Calculated properties

Compound  Space group  System  expt.  Theory  Computed direct band gap [eV]
ordered AlSe₀.₅S₀.₅  P6₃mc, No. 186  -  -  HSE06@PBE  3.087
ordered Mg₀.₅Zn₀.₅O  P3m1, No. 156  -  Mg0.5Zn0.5O (alloy, P63mc): band gap = 4.5 eV (film)  PBE+D3  1.848
ordered PdTe₀.₅Se₁.₅ (100) surface  P2₁, No. 4  18.2 Å film  -  r²SCAN  0.646
carbon (C)  R3̄, No. 148  (101̄1) facet, 7.1 Å film, hydrogen-capped  bulk C (diamond, Fd-3m): smallest direct gap = 7.3 eV (298 K)  HSE06@PBE  5.106
caesium magnesium chloride (CsMgCl₃)  -  (112̄0)-oriented film, about 7 Å thick (on the ordered crystal's own axes), with I for the outermost Cl  -  PBE0@PBE  5.150
MgSn₃O₄  Amm2, No. 38  -  -  PBE+D3(BJ)  2.036
Pb3Cd2Se5  C2/m  -  -  PBEsol  0.989
chalcopyrite silver gallium disulfide (110) surface  I4̄2d, No. 122  6.1 Å film  bulk AgGaS2 (chalcopyrite, I-42d): band gap = 2.7 eV (298 K)  PBEsol  1.916
tungsten dinitride (WN₂)  P6̄m2, No. 187  -  -  LDA  1.458
Ga₅AlP₆ (010) surface  Cm, No. 8  11.5 Å film  -  HSE06@PBE  2.411
NaCl-type rubidium hydride (110) surface  -  12.6 Å film  bulk RbH (Fm-3m): band gap = 4.91 eV (powder, optical transmission)  HSE06@PBE  3.561
InAlPAs  Cc, No. 9  -  -  PBEsol  1.206
ordered In₀.₅Al₀.₅N (112̄0) surface  P3m1, No. 156  4.9 Å film  In0.5Al0.5N (alloy, wurtzite, P63mc): optical gap = 2.56 eV (film, sputtered on sapphire, degenerate n-type 10^20-10^21 cm-3, Burstein-Moss shifted)  PBEsol+D3  0.729
Sn₂GeSTe₂  P3m1, No. 156  -  -  HSE06  0.319
WMoSe4  Pmma  sheet, 3 layers  bulk WMoSe4 (alloy, P63/mmc): smallest direct gap = 1.6 eV (80 K, reflectance)  PBE  1.209
SrCdF₄  R3̄m, No. 166  -  -  HSEsol  6.663
B1 lead monotelluride (001) surface  -  9.6 Å film  bulk PbTe (rocksalt, Fm-3m): smallest direct gap = 0.32 eV (300 K)  vdW-DF-cx  0.768
ordered Sc₀.₅Al₀.₅N (101̄0) surface  R3̄m, No. 166  4.4 Å film  -  HSE06  1.091
monoclinic hafnium(IV) oxide (010) surface  -  5.2 Å film  bulk HfO2 (monoclinic, P21/c): smallest direct gap = 5.61 eV (powder, 300 K, diffuse reflectance)  PBEsol  1.917
beta-trigermanium tetranitride (0001) surface  P6₃/m, No. 176  7.8 Å film  -  HSE06@PBE  1.862
xenotime yttrium(III) phosphate (110) surface  -  4.9 Å film  bulk YPO4 (I41/amd): band gap = 8.1 eV  PBE0  6.814
GeSc₂Te₄  I4̄m2, No. 119  -  -  HSE03  0.694
GaAlNAs (112̄0) surface  R3m, No. 160  5.4 Å film  -  r2SCAN+rVV10  0.856
HfSSe  Cm, No. 8  -  -  PBE0@PBE  2.481